WC run on CrTiTaN3 (P-3m1) finished: density of states within about 0.4 eV of the Fermi level = 0.420 states/eV per atom, spin polarisation near the Fermi level = -6.26 %, largest spin moment on one atom = 2.194 μB
DFT (PBEsol) run on MnTe (manganese(II) telluride) (Cmcm), +1.5% (001) biaxial strain finished: density of states within about 0.4 eV of the Fermi level = 0.626 states/eV per atom, largest spin moment on one atom = 3.685 μB, energy relative to the unstrained cell = 2.319 meV/atom, mean in-plane stress, positive in tension = 1.268 GPa [measured: unstrained MnTe (hexagonal NiAs type, P63/mmc): ordered moment 4.8 μB (for Mn, neutron diffraction)]
DFT (PBE) run on Pb7C3Ge4 (R3m) finished: density of states within about 0.4 eV of the Fermi level = 0.246 states/eV per atom
GFN1-xTB (tight binding) run on W₃PtS₂Se₆ (P3m1) finished: density of states within about 0.4 eV of the Fermi level = 0.285 states/eV per atom
DFT (PBEsol) run on ordered Zr₀.₂₅Ti₁.₇₅N (Cm), +2% (001) biaxial strain finished: density of states within about 0.4 eV of the Fermi level = 0.541 states/eV per atom, energy relative to the unstrained cell = 10.12 meV/atom, mean in-plane stress, positive in tension = 6.685 GPa
PBE+D3(BJ) run on SnReS₃Se (P3m1), -1.5% (0001) biaxial strain finished: density of states within about 0.4 eV of the Fermi level = 0.458 states/eV per atom, energy relative to the unstrained cell = 6.268 meV/atom, mean in-plane stress, positive in tension = -3.251 GPa
DFT (PBEsol) run on PtPdTe₂Se₂ (P3m1), [112̄0] axis strained uniaxially by +2% finished: density of states within about 0.4 eV of the Fermi level = 0.378 states/eV per atom, energy relative to the unstrained cell = 2.852 meV/atom, uniaxial stress, positive in tension = 2.134 GPa
WC run on WCu₅ (P6₃22) finished: density of states within about 0.4 eV of the Fermi level = 0.658 states/eV per atom
PW91 run on MnFe₂Pd₄Ni₅ (Pmm2) finished: density of states within about 0.4 eV of the Fermi level = 0.814 states/eV per atom, spin polarisation near the Fermi level = -43.54 %, largest spin moment on one atom = 3.507 μB
DFT (PBEsol) run on NbW3S8 (P-6m2), +1% uniaxial strain along [0001] finished: density of states within about 0.4 eV of the Fermi level = 0.187 states/eV per atom
DFT (PBEsol) run on MgNiFe4O8 (R3m) (remark: not the ground state; doubtful: the cell isn't fully relaxed) finished: density of states within about 0.4 eV of the Fermi level = 0.802 states/eV per atom, spin polarisation near the Fermi level = -55.57 %, largest spin moment on one atom = 3.371 μB
revTPSS run on ZrTa₅C₆ (P3̄m1) finished: density of states within about 0.4 eV of the Fermi level = 0.297 states/eV per atom
PBE+D3(BJ) run on NbW2MoSe8 (P-6m2), -4.5% biaxial strain in the (0001) plane finished: density of states within about 0.4 eV of the Fermi level = 0.273 states/eV per atom, energy relative to the unstrained cell = 61.01 meV/atom, mean in-plane stress, positive in tension = -11.19 GPa
DFT (LDA) run on Mo₃ReS₈ (Imm2), +1% (001) biaxial strain finished: density of states within about 0.4 eV of the Fermi level = 0.240 states/eV per atom, energy relative to the unstrained cell = 1.567 meV/atom, mean in-plane stress, positive in tension = 1.389 GPa
DFT (PBEsol) run on BaSrHf₂Au₄Bi₄ (R3m), lattice fixed to that of BaSrHf₂Pt₄Bi₄ (remark: doubtful) finished: density of states within about 0.4 eV of the Fermi level = 0.473 states/eV per atom
rSCAN run on MgTi4O8 (R-3m) finished: density of states within about 0.4 eV of the Fermi level = 0.330 states/eV per atom
DFT (r2SCAN) run on Ti₂IrNiSi₂ (P2₁/m), [001] axis strained uniaxially by -0.75% (remark: doubtful: the average over energy may be far from the value at the Fermi level itself, and can even change the other way) finished: density of states within about 0.4 eV of the Fermi level = 0.617 states/eV per atom
DFT (PBEsol) run on HfZr₂Ti₃N₆ (C2/m), -1.5% equibiaxial strain in (001), other strain components zero finished: density of states within about 0.4 eV of the Fermi level = 0.398 states/eV per atom, energy relative to the unstrained cell = 11.05 meV/atom, mean in-plane stress, positive in tension = -11.18 GPa
DFT (r2SCAN) run on Ta2VC3 (C2/c) finished: density of states within about 0.4 eV of the Fermi level = 0.421 states/eV per atom
PBEsol+D3 run on GaB₂N₃ (P6̄m2) finished: density of states within about 0.4 eV of the Fermi level = 0.238 states/eV per atom
DFT (PBE) run on Fe₃BiO₈ (R3̄m) (remark: doubtful) finished: density of states within about 0.4 eV of the Fermi level = 0.640 states/eV per atom, spin polarisation near the Fermi level = -88.81 %
DFT (PBEsol) run on ZrTi₅N₆ (C2/m), ε = +2.4% along [010], all other strain components zero finished: density of states within about 0.4 eV of the Fermi level = 0.408 states/eV per atom, energy relative to the unstrained cell = 8.771 meV/atom, uniaxial stress, positive in tension = 11.56 GPa
DFT (PBEsol) run on Na₂IrO₃ (sodium iridate) (C2/m) finished: density of states within about 0.4 eV of the Fermi level = 0.480 states/eV per atom, spin polarisation near the Fermi level = -38.33 %, largest spin moment on one atom = 0.438 μB [measured: ordered moment 0.22 μB (for Ir, at a low temperature, by neutron diffraction, on a single crystal)]
DFT (PBE) run on shandite Co₃Sn₂S₂, in the ferromagnetic phase finished: density of states within about 0.4 eV of the Fermi level = 0.493 states/eV per atom, spin polarisation near the Fermi level = 27.78 %, largest spin moment on one atom = 0.328 μB [measured: Co3Sn2S2 (rhombohedral shandite, R-3m): ordered moment 0.3 μB (for Co, earlier transport measurements as cited)]
r2SCAN+rVV10 run on In₃B₅Sb₈ (P3m1) finished: density of states within about 0.4 eV of the Fermi level = 0.358 states/eV per atom
DFT (r2SCAN) run on Cr₅P₄I₄ (P3m1) finished: density of states within about 0.4 eV of the Fermi level = 0.255 states/eV per atom, spin polarisation near the Fermi level = 64.53 %, largest spin moment on one atom = 3.104 μB
DFT (r2SCAN) run on MoReS3Se (P3m1) finished: density of states within about 0.4 eV of the Fermi level = 0.395 states/eV per atom, spin polarisation near the Fermi level = 31.49 %, largest spin moment on one atom = 0.648 μB
DFT (PBEsol) run on CoRhAl2 (Imm2) (remark: doubtful: the average over energy may be far from the value at the Fermi level itself, and can even change the other way) finished: density of states within about 0.4 eV of the Fermi level = 0.391 states/eV per atom
DFT (LDA) run on 4H(b)-tantalum(IV) selenide, -3.6% (0001) biaxial strain finished: density of states within about 0.4 eV of the Fermi level = 0.496 states/eV per atom, energy relative to the unstrained cell = 37.36 meV/atom, mean in-plane stress, positive in tension = -8.753 GPa
DFT (PBE) run on ReBiO₄ (Cmcm), [001] axis strained uniaxially by -2% finished: density of states within about 0.4 eV of the Fermi level = 0.228 states/eV per atom
DFT (r2SCAN) run on PbSnCl₆ (Pmma) (remark: doubtful) finished: density of states within about 0.4 eV of the Fermi level = 0.583 states/eV per atom
DFT (LDA) run on WGe₂SiO₈ (Immm), +2.4% (001) biaxial strain finished: density of states within about 0.4 eV of the Fermi level = 0.233 states/eV per atom, energy relative to the unstrained cell = 18.60 meV/atom, mean in-plane stress, positive in tension = 12.25 GPa